First-principles data

Task: estimate the DFT-LDA result for orthorhombic In₂GaBP₄ [Aem2] (remark: doubtful: it includes the strain energy of another functional's geometry).
Answer: E − E(Pmm2 ordering) -30.07 meV per atom

Task: estimate the PBEsol+DMFT result for tetragonal intermetallic RhCu₄Ag₄ [I4/mmm].
Answer: max. long-lived d moment (PM state) 0.111 μB, largest instantaneous d-shell moment m_inst 1.108 μB and mass enhancement m*/m 1.099

Task: estimate the SevenNet-l3i5 (machine-learned potential) result for Sc3RuCo2Ga3 [P-62m].
Answer: B0 131 GPa

Task: estimate the PET-OMAD-S (machine-learned potential) result for trigonal AlB₂P₂Sb [P3m1].
Answer: lowest Γ-point phonon frequency excluding acoustic modes (imaginary reported as negative) 93.28 1/cm

Q: What does WC give for tetragonal intermetallic Ta₃Pd₂ [I4/mmm] (under biaxial strain of -1.5% in the (100) plane)?
A: The density of states within about 0.2 eV of the Fermi energy is 0.703 states/eV per atom.

Task: estimate the r2SCAN meta-GGA result for tetragonal intermetallic PdPtCu₄Zn₆ [I4/mmm].
Answer: ρ 10.10 g cm⁻³, mean nearest-neighbor separation 2.545 angstrom and average nearest-neighbor distance at the 14-coordinate Pt site 2.778 angstrom

Q: What does r2SCAN meta-GGA give for tetragonal intermetallic Ba₂Ag₄InPb₃ [P-4m2]?
A: The density of states within about 0.2 eV of the Fermi energy is 0.492 states/eV per atom.

Q: What does SevenNet-l3i5 (machine-learned potential) give for trigonal magnesium aluminum tin oxide MgAl₂SnO₆ [P-3m1] (remark: doubtful: it includes the strain energy of another functional's geometry)?
A: The ΔEf is -2.39 eV atom⁻¹.

In the lab, Na3PuO4 (Fmmm) shows a = 6.651, b = 9.634, c = 13.303 Å (298 K, diffraction, on the paper's own axes).
Task: estimate the DFT (PBEsol) result for Na3PuO4 [Fmmm] (+1.2% biaxial strain in the (001) plane).
Answer: unit cell dimension a 6.677 angstrom, lattice constant b 9.714 angstrom, unit-cell edge length c 13.08 angstrom, ρ 5.905 g cm⁻³, mean nearest-neighbor separation 2.199 angstrom and distance from sodium to the closest atom in its first coordination shell 2.360 angstrom

Q: What does SCAN+rVV10 give for orthorhombic Hg₈SeTe₇ [Pmm2]?
A: The ΔEf is -0.14 eV atom⁻¹.

Q: What does TASK give for YbFCl [P4/nmm] (at 12 GPa)?
A: The E_onset (α = 10 μm⁻¹) is 9.408 eV, the spectral reflectance at 589 nm is 7.301 %, the 589 nm refractive index is 1.740, the extinction coefficient at 589 nm is 0.000, the 193 nm refractive index is 1.899 and the extinction coefficient at 193 nm is 0.000.

Q: What does vdW-DF-C09 give for hexagonal intermetallic BaRh₃Zn₂ [P6/mmm] (under biaxial strain of -3.6% in the (0001) plane)?
A: The atomic volume is 17.0 Å³ per atom.

Q: What does rev-vdW-DF2 give for orthorhombic intermetallic PdCuAuIn [Pmmm]?
A: The ΔEf is -0.25 eV atom⁻¹.

Task: estimate the DFT (PBEsol) result for RbAuTeSe2 [C2/c].
Answer: ρ 6.253 g cm⁻³, mean nearest-neighbor separation 2.662 angstrom, unit cell dimension a 6.770 angstrom, lattice constant b 12.18 angstrom, unit-cell edge length c 7.563 angstrom and angle between the a and c axes of the conventional cell 104.7 deg

Task: estimate the evGW@r2SCAN result for trigonal tin zinc selenide SnZnSe₂ [P3m1].
Answer: computed energy gap 1.19 eV

Q: What does MACE-MPA-0 (machine-learned potential) give for orthorhombic Mo₄SiGe [Pmc2₁]?
A: The polycrystalline shear modulus in the Voigt-Reuss-Hill approximation is 66.91 GPa, the isotropic Young's modulus in the Voigt–Reuss–Hill (VRH) scheme is 183.5 GPa, the Poisson's ratio (Voigt–Reuss–Hill average) is 0.372, the isotropic aggregate VP is 6.006 km/s, the polycrystalline shear wave velocity is 2.715 km/s and the Debye temperature ΘD from the average sound velocity is 371.4 K.

Task: estimate the rSCAN result for rhombohedral nickel cobalt silicide NiCoSi₄ [R-3m] (in the IrCoSi₄ lattice).
Answer: density of states within about 0.4 eV of the Fermi energy 0.233 states/eV per atom

Task: estimate the r2SCAN meta-GGA result for Ag2CdGeO3Se [Cm].
Answer: B0 67 GPa

Task: estimate the HSE06+D3 result for triclinic SbAsSe₄ [P-1].
Answer: atomic volume 29.0 Å³ per atom

Experiment gives unstrained Cs2AgBiCl6 (Fm-3m) a volume of 31.43 Å³/atom (293 K, diffraction).
Task: estimate the r2SCAN meta-GGA result for cubic Cs₂AgBiCl₆ (under biaxial strain of -0.75% in the (001) plane).
Answer: atomic volume 31.3 Å³ per atom

Q: What does BEEF-vdW give for Hf4Mn [Ibam] (+1% biaxial strain in the (001) plane)?
A: The computed energy gap is 0.00 eV.

Q: What does PET-MAD-S 1.6 (machine-learned potential) give for cubic potassium mercury chloride KHgCl₃ [Pm-3m]?
A: The polycrystalline shear modulus in the Voigt-Reuss-Hill approximation is 12.06 GPa, the isotropic Young's modulus in the Voigt–Reuss–Hill (VRH) scheme is 32.20 GPa, the elastic stiffness c11 is 56.19 GPa, the elastic stiffness c12 is 20.75 GPa, the elastic stiffness c44 is 9.27 GPa and the Poisson's ratio (Voigt–Reuss–Hill average) is 0.335.

Task: estimate the HSE06 hybrid DFT result for rhombohedral indium gallium phosphide In₂Ga₅P₇ [R3m].
Answer: computed energy gap 1.77 eV

Task: estimate the ωB97X result for AuAgCl6 [P312] (at 1 GPa) (remark: doubtful).
Answer: computed energy gap 5.46 eV

Task: estimate the DFT (PBEsol) result for monoclinic chromium iron sulfide CrFe₂S₄ [Cm].
Answer: net magnetization 0.13 μB per atom

In experiments on Fe (Im-3m), the saturation moment per atom is 2.22 μB (bulk).
Q: What does SCAN give for bcc Fe [Im-3m]?
A: The net magnetization is 2.57 μB per atom.

Q: What does PET-MAD-S 1.6 (machine-learned potential) give for CsICl6 [R-3] (-1.5% biaxial strain in the (0001) plane)?
A: The atomic volume is 31.4 Å³ per atom.

Task: estimate the MACE-MPA-0 (machine-learned potential) result for trigonal intermetallic Li₇Pt₂ [P-31m].
Answer: polycrystalline shear modulus in the Voigt-Reuss-Hill approximation 9.66 GPa, isotropic Young's modulus in the Voigt–Reuss–Hill (VRH) scheme 26.63 GPa, elastic stiffness c11 54.79 GPa, elastic stiffness c12 30.90 GPa, elastic stiffness c13 19.01 GPa and elastic stiffness c33 82.71 GPa

Task: estimate the DFT (PBEsol) result for hexagonal intermetallic Lu₃NiGa₂Al₃ [P-62m].
Answer: ΔEf -0.69 eV atom⁻¹

Task: estimate the DFT (PBEsol) result for ZrPt2Si2 [I4/mmm].
Answer: density of states within about 0.2 eV of the Fermi energy 0.665 states/eV per atom

As measured, C7H7BrN2S (P-1) has a = 5.531, b = 8.532, c = 9.425 Å (single crystal, 100 K, single-crystal X-ray diffraction, on the paper's own axes).
Q: What does HSE06+D3 give for C7H7BrN2S [P-1] (at 1 GPa)?
A: The unit cell dimension a is 5.218 angstrom, the lattice constant b is 8.443 angstrom, the unit-cell edge length c is 9.311 angstrom, the ρ is 1.922 g cm⁻³, the mean nearest-neighbor separation is 1.189 angstrom and the distance from bromine to the closest atom in its first coordination shell is 1.885 angstrom.

Q: What does DFT (PBEsol) give for rhombohedral Li₂SiWO₆ [R-3] (R-3 ordering, 100% unlike pairs)?
A: The average electronic part of the relative permittivity is 4.134, the direction-averaged n(0) is 2.033 and the Δn (ne − no) is -0.322.